| Compound | Space group | Case | Method | Remark | Result | measured |
|---|---|---|---|---|---|---|
| V5Cr4Ni | P4/mmm | - | HISS | - | calculated energy gap 0.0 eV | - |
| Hf5ZrC3N3 | P3m1 | Mo incorporated on the Hf sublattice (site 3 of 5), on 1 of 15 sublattice sites | HSE06 | - | substitution energy E_sub 2.3 eV | - |
| TiZnBi | - | (001) film, ~14 Å slab cut parallel to {001} of the tetragonal parent structure, with As occupying the outermost Bi sites | HSE03+SOC | - | calculated energy gap 0.0 eV | - |
| PdCu3Ag5 | Imm2 | - | EAM (force field) | - | transverse sound velocity vt of the polycrystalline aggregate 1.912 km s⁻¹; elastic-constant Debye temperature TD 258.1 K | - |
| (100)-oriented RbMgAgTe2 surface | I-4m2 | film thickness 13.4 Å | r2SCAN | - | CBM depth below vacuum 2.5 eV | - |
| In4SnTe5 | I4/mmm | (100) surface, 8.8 Å film | HSE06 | - | density of states N(E) averaged over approximately EF ± 0.2 eV 0.350 states/eV per atom | - |
| Pb4SnS4Se | Cm | neutral native S interstitial, supercell size: 30 atoms | HSE06 | - | calculated largest spacing between adjacent energy levels near the Fermi level 0.508 eV; calculated energy gap between occupied and unoccupied states 0.508 eV | - |
| (11-20)-oriented GaAl3PSb3 surface | R3m | film thickness 10.6 Å | PBEsol | - | surface formation energy 0.6 J/m2 | - |
| Sr5InGe2 | Fmmm | neutral In vacancy, 32-atom supercell, referenced to the pure elements | HSE06 | doubtful: it includes the strain energy of another functional's geometry | E_f 1.0 eV | - |
| zircon-type LuVO4 | - | - | MACE-MPA-0 (machine-learned potential) | - | volume per atom 13 Å³/atom | volume 12.80 Å³/atom (298 K, diffraction) |
| YNi2CuGa4 | R-3m | - | PBEsol | - | volume per atom 15 Å³/atom | - |
| H3OBr | R3m | sheet, 2 layers thick | rVV10 | - | conduction-band effective mass 0.46 m_e | - |
| HfN | P63/mmc | neutral Hf vacancy, supercell size: 36 atoms | r2SCAN | - | mean outward relaxation of the nearest neighbours around the defect 0.104 angstrom; largest host-atom relaxation distance 0.107 angstrom | - |
| Ta2Nb4Si5 | C2/c | neutral Nb on the Ta site, supercell size: 44 atoms | optB88-vdW | - | density of states N(E) averaged over approximately EF ± 0.4 eV 0.517 states/eV per atom | - |
| Cu2SeS | P21 | - | HSE12s | - | density of states N(E) averaged over approximately EF ± 0.4 eV 0.051 states/eV per atom | - |
| (10-11)-oriented Mo3N2 surface | R-3c | film thickness 6.2 Å | r²SCAN+SOC | - | work function φ 4.0 eV | - |
| IrCoCuSi | F-43m | Au incorporated on the Cu sublattice, on 1 of 8 sublattice sites | PBEsol | - | substitution energy E_sub 1.8 eV | - |
| Sn2GeS2Se4 | C2/m | - | r²SCAN+D3(BJ) | doubtful | conduction-band effective mass 0.26 m_e | - |
| Ti3AlC2 | P63/mmc | Au incorporated on the Al sublattice, 12.5% Au-doped | r²SCAN+SOC | - | density of states N(E) averaged over approximately EF ± 0.4 eV 0.332 states/eV per atom | - |
| (010)-oriented Rb2Cd2OSe2 surface | C2/m | film thickness 6.4 Å | PBEsol | - | E_vac − E_VBM 4.5 eV | - |
| breathing pyrochlore CuInCr4S8 | - | Sn incorporated on the Cr sublattice, on 1 of 8 sublattice sites | HISS | - | total spin magnetic moment of the cell 20 Bohr magnetons; maximum atom-resolved spin moment 2.970 Bohr magnetons | - |
| (11-20)-oriented Pt3CuAl6 surface | P3m1 | film thickness 4.2 Å | PBEsol | - | surface formation energy 1.5 J/m2 | - |
| YNi3 | C2/m | Lu incorporated on the Y sublattice (16-fold site), on 1 of 9 sublattice sites | r2SCAN | - | density of states N(E) averaged over approximately EF ± 0.4 eV 0.804 states/eV per atom; spin polarization ratio near the Fermi energy -32.69 %; maximum atom-resolved spin moment 0.372 Bohr magnetons | - |
| VPt | P4/mmm | - | PBEsol | - | volume per atom 14 Å³/atom | volume 14.08 Å³/atom (diffraction) |